HSEsol predicts that triclinic Bi16Ge2Si10O47(O2) (space group P1) has an average volume per atom of 14 Å³/atom.
HSE06 predicts that wurtzite-stannite Cu2MnGeSe4 has an average volume per atom of 23 Å³/atom.
r²SCAN+rVV10 predicts that orthorhombic Ta4Se9 (space group Cmcm) has an average volume per atom of 23 Å³/atom.
r²SCAN+rVV10 predicts that tetragonal Zr3Te2 (space group I4/mmm) has an average volume per atom of 26 Å³/atom.
r2SCAN predicts that rhombohedral cadmium orthotellurate (Cd3TeO6) (space group R-3) has an average volume per atom of 14 Å³/atom.
r²SCANh gives Sr16Ti6IrTaO32 (space group P-1) an average volume per atom of 14 Å³/atom.
HSE06 predicts that orthorhombic ZnBeGeSiN4 (space group Pmn2_1) has an average volume per atom of 10 Å³/atom.
r²SCAN+D4 gives monoclinic Bi6MoO9Cl6 (space group P2_1/m) an average volume per atom of 18 Å³/atom.
r2SCAN predicts that orthorhombic Ta3Ir12As2 (space group C222) has an average volume per atom of 15 Å³/atom.
r2SCAN predicts that tetragonal Mn4Po3Se (space group I-42m) has an average volume per atom of 32 Å³/atom.
rev-vdW-DF2 predicts that alpha-germanium monosulfide has an average volume per atom of 21 Å³/atom. As measured, it has a volume of 20.54 Å³/atom (diffraction).
r2SCAN predicts that Ba24Ir(BO3)8P7 (space group P-3m1) has an average volume per atom of 22 Å³/atom.
r²SCAN+U predicts that tetragonal SrLaAlVO6 (space group I-4m2) has an average volume per atom of 11 Å³/atom.
r2SCAN gives Ga4As2O9 (space group Pmna) an average volume per atom of 12 Å³/atom.
r2SCAN gives monoclinic Hg2InGa2AlS8 (space group C2) an average volume per atom of 24 Å³/atom.
r2SCAN predicts that CuNb3O8 (space group Cmcm) has an average volume per atom of 17 Å³/atom. Experiment gives CuNb3O8 (P21/c) a volume of 11.67 Å³/atom (diffraction).
r²SCAN+rVV10 gives hexagonal BaPdSi (space group P-6m2) an average volume per atom of 26 Å³/atom.
B3LYP gives monoclinic Cu16Zn8ThGe7S32 (space group Cm) an average volume per atom of 20 Å³/atom.
r2SCAN predicts that orthorhombic ScFeSi2 (space group Pbam) has an average volume per atom of 14 Å³/atom.
HSEsol gives Li2Mg3SnP4 (space group I-42m) an average volume per atom of 21 Å³/atom.
r2SCAN predicts that monoclinic Li7Ta11N16 (space group P2/m) has an average volume per atom of 10 Å³/atom.
r²SCAN+rVV10 predicts that orthorhombic Sr3TaF11 (space group Cmcm) has an average volume per atom of 12 Å³/atom.
r2SCAN predicts that orthorhombic Li2Y14SnSi15 (space group Pmm2) has an average volume per atom of 22 Å³/atom.
HSE06 predicts that orthorhombic La2BeO4 (space group Pnma) has an average volume per atom of 15 Å³/atom.